Computed values

* CdHg2Se3 in P3m1: PET-OMAD-S (machine-learned potential) orientation-averaged phonon thermal conductivity at room temperature 0.730 W m⁻¹ K⁻¹, in-plane (⊥ c) lattice thermal conductivity at room temperature 0.816 W m⁻¹ K⁻¹, lattice thermal conductivity κ_L along c at room temperature 0.558 W m⁻¹ K⁻¹, isotopically pure lattice thermal conductivity κ_pure at room temperature, averaged over x, y and z 0.732 W m⁻¹ K⁻¹
* ordered Pt5Sn0.5Ge0.5 in P-1: r2SCAN (remark: without LO-TO splitting) highest-frequency Γ mode without LO–TO splitting 195 cm^-1
* CrIn2SbO8 in Cmmm, on the lattice of MoIn2SbO8: HSE06 total magnetic moment per atom 0.08 μB per atom
* Cu2O in P43212: vdW-DF3-opt2 V/N 12.6 Å³ per atom [measured: Cu2O (Pn-3m): volume 12.96 Å³/atom (diffraction)]
* Hf2RuZn in P4/mmm: PET-OMat-S (machine-learned potential) Voigt–Reuss–Hill shear modulus 57.56 GPa, VRH-averaged elastic modulus E 152.1 GPa, elastic constant C11 222.0 GPa, elastic constant C12 102.9 GPa, elastic constant C13 113.0 GPa, elastic constant C33 179.2 GPa
* ordered Sn0.5Ge0.5 in P63mc, +1% axial strain in the [0001] direction: SCAN V/N 29.0 Å³ per atom
* SnHf2SiO8 in Cmmm: HSE06 computed direct band gap 3.630 eV
* LiTlS in P3m1, [0001]–[1-100] shear strain: +3.38%: r2SCAN+D4 (remark: without LO-TO splitting) highest-frequency Γ mode without LO–TO splitting 382 cm^-1